Calculations on BaY2ZnSe5 in I4/mcm, tetragonal with PBEsol (remark: without LO-TO splitting) yield an ω_max(Γ) of 277 cm-1.
With r2SCAN, we obtain for ordered Mg0.25Cd0.75O in P-43m, cubic (remark: without LO-TO splitting) an ω_max(Γ) of 509 cm-1.
With PBEsol, we obtain for Ti4PtAg in P4/mmm, tetragonal (remark: without LO-TO splitting) an ω_max(Γ) of 319 cm-1.
With HSE06, we obtain for NiPt in Pm-3m, cubic (remark: without LO-TO splitting) an ω_max(Γ) of 226 cm-1.
With HSE06, we obtain for YInS2 in R-3m, rhombohedral (in the ScInS2 lattice) (remark: without LO-TO splitting) an ω_max(Γ) of 296 cm-1.
With PBEsol, we obtain for TiMoInC in P63mc, hexagonal (remark: without LO-TO splitting) an ω_max(Γ) of 679 cm-1.
With HSE06, we obtain for L12 HfIr3 (at a pressure of 2 GPa) (remark: without LO-TO splitting) an ω_max(Γ) of 182 cm-1.
With PET-OMat-S (machine-learned potential), we obtain for Al3BN3P in P3m1, trigonal (remark: without LO-TO splitting) an ω_max(Γ) of 909 cm-1.
Calculations on TaMoN2 in Pmma with PBEsol (remark: without LO-TO splitting) yield an ω_max(Γ) of 610 cm-1.
In the lab, unstrained LiNbO3 (R-3) shows a highest zone-centre phonon of 738 cm⁻¹ (powder, Raman scattering). With r2SCAN, we obtain for ilmenite-type LiNbO3 in R-3, rhombohedral ((11-20) in-plane biaxial strain of +2%) (remark: without LO-TO splitting) an ω_max(Γ) of 786 cm-1.
With PBEsol, we obtain for Hf3ZrCN3 in Pm-3m, cubic (remark: without LO-TO splitting) an ω_max(Γ) of 577 cm-1.
Calculations on BeC2 in P42/mnm, tetragonal with r²SCAN+rVV10 (remark: without LO-TO splitting) yield an ω_max(Γ) of 1982 cm-1.
With rVV10, we obtain for PN2F5 in P1, triclinic (at a pressure of 1.5 GPa) (remark: without LO-TO splitting) an ω_max(Γ) of 2320 cm-1.
Calculations on CaAgZnSi2 in I-4m2, tetragonal ((001) in-plane biaxial strain of +1.5%) with PBEsol (remark: without LO-TO splitting) yield an ω_max(Γ) of 456 cm-1.
With SevenNet-l3i5 (machine-learned potential), we obtain for Cu2CdPbS2Se2 in Fmm2, orthorhombic (in the Cu2CdVS2Se2 lattice) (remark: without LO-TO splitting) an ω_max(Γ) of 330 cm-1.
With PET-OMAD-S (machine-learned potential), we obtain for AgIn5 in P4/mmm, tetragonal (remark: without LO-TO splitting) an ω_max(Γ) of 116 cm-1.
Calculations on Hg2SnSiBi4 in I-4 with LDA (remark: without LO-TO splitting) yield an ω_max(Γ) of 283 cm-1.
Calculations on Co4PtNi in P6/mmm, hexagonal (at a pressure of 12 GPa) with EAM (force field) (remark: without LO-TO splitting) yield an ω_max(Γ) of 344 cm-1.
Calculations on HgZnTe2 in I-42d (at 4.5 GPa) with HSE06 (remark: without LO-TO splitting) yield an ω_max(Γ) of 208 cm-1.
Calculations on AgNi2Cu3 in P6/mmm with HSE12s (remark: without LO-TO splitting) yield an ω_max(Γ) of 335 cm-1.
With r2SCAN, we obtain for MgTiCuZn in F-43m (+3% biaxial strain in the (110) plane) (remark: without LO-TO splitting) an ω_max(Γ) of 292 cm-1.
Calculations on B3AlSb3As in Amm2, orthorhombic (at a pressure of 1.5 GPa) with HSE06 (remark: without LO-TO splitting) yield an ω_max(Γ) of 624 cm-1.
Calculations on In5Ga2As7 in I-4m2, tetragonal with PET-OMAD-S (machine-learned potential) (remark: without LO-TO splitting) yield an ω_max(Γ) of 245 cm-1.
Calculations on Hf3PtCu2 in P4/mmm with PBEsol (remark: without LO-TO splitting) yield an ω_max(Γ) of 146 cm-1.